Compound & Space group & Case & Method & Remark & Volume [Å³/atom] & measured \\
\hline
BaCa2PAs & P4mm, #99 & - & PET-OMAD-S+D3(BJ) (machine-learned potential) & - & 34 & - \\
strontium nitride hydride & P-3m1, #164 & - & r2SCAN meta-GGA & - & 20 & - \\
CaMg3H4As4 & P2, #3 & - & r2SCAN meta-GGA & doubtful: it relaxed to a cell whose proportions differ from the given one's by over 8% & 19 & - \\
delafossite silver aluminate & R-3m, #166 & ε_biax = +0.5% in the (0001) plane & r2SCAN meta-GGA & - & 11 & unstrained AgAlO2 (P63/mmc): volume 11.09 Å³/atom (diffraction) \\
RbKSe & Pnma & - & GGA-PBEsol & - & 35 & - \\
delafossite copper indium oxide & R-3m, #166 & - & DFT-LDA & - & 13 & volume 13.60 Å³/atom (diffraction) \\
NbMoCN & P-6m2 & - & LAK & - & 11 & - \\
ScTiSi & P4/nmm, #129 & - & HSE06 hybrid DFT & - & 18 & - \\
MgZn2WO6 & R3, #146 & - & r2SCAN meta-GGA & - & 11 & - \\
TiRhCu & C2/c, #15 & ε_biax = +1.5% in the (010) plane & MACE-MPA-0 (machine-learned potential) & - & 14 & - \\
HfZrW2V4Ge4 & I4mm, #107 & - & GGA-PBEsol & - & 15 & - \\
Ta2Sn2S7Se & P3m1, #156 & +0.75% [11-20] uniaxial strain & HSE06+D3(BJ) & - & 20 & - \\